- YSc4InN6 (Cm), -1% biaxial strain in the (100) plane: HSE06 hybrid DFT calculated direct band gap 1.610 eV
- FeSi-type RuSi: GW (G0W0@PBE) (remark: doubtful: the step to a band edge, which was taken from another method's bands, may not hold here) calculated direct band gap 0.418 eV [experiment: band gap = 0.31 eV (activated resistivity)]
- Ge4N4OS (No. 8), uniaxially strained by +2% along [010]: HSE06@PBE calculated direct band gap 4.046 eV
- Ag6STeI2 (C2), -0.75% uniaxial strain along [001]: DFT (PBE) calculated direct band gap 0.532 eV
- Ga3AlO6 (No. 8), uniaxially strained by +1% along [010]: HSE06@PBE calculated direct band gap 4.590 eV [experiment: Al0.5Ga1.5O3 (alloy, monoclinic beta, C2/m): band gap = 5.15 eV (film, XPS energy loss onset)]
- Al2S3 (No. 167), +3% (0001) biaxial strain: PBE+D2 calculated direct band gap 2.447 eV [experiment: unstrained Al2S3 (α, P61): band gap = 4.1 eV (300 K)]
- Rb3Au3Sb2 (No. 166): HSE06@PBE calculated direct band gap 1.681 eV
- Mg3Cd2O5 (Immm), +3% biaxial strain in the (001) plane, other dimensions held: DFT (PBEsol) calculated direct band gap 1.665 eV
- Hf2SnSiO8 (No. 119), +3% (100) biaxial strain: r2SCAN meta-GGA calculated direct band gap 3.684 eV
- BaSrTi2O6 (No. 44): BLYP calculated direct band gap 2.274 eV [experiment: BaSrTi2O6 (alloy, Pm-3m): smallest direct gap = 3.96 eV (film, optical transmittance)]
- In3Ga2P3As2 (Imm2), +1% biaxial strain in the (001) plane, other dimensions held: rev-vdW-DF2 (remark: doubtful: the gap is so narrow that the bands may be crossed or inverted) calculated direct band gap 0.135 eV
- GeSi7 (No. 215), -1.5% (001) biaxial strain: GW (G0W0@PBE) calculated direct band gap 0.720 eV
- wurtzite MgS: DFT (PBE) calculated direct band gap 3.385 eV
- AlN, sheet, +1.6% uniaxial strain along a shortest lattice vector: DFT (PBEsol) calculated direct band gap 3.525 eV
- Mg2ZrSiO6 (No. 146): PBEsol0 calculated direct band gap 7.077 eV
- Mg2Zn2Si4P3N5 (P1), +2% uniaxial strain along [100]: DFT (PBE) calculated direct band gap 1.978 eV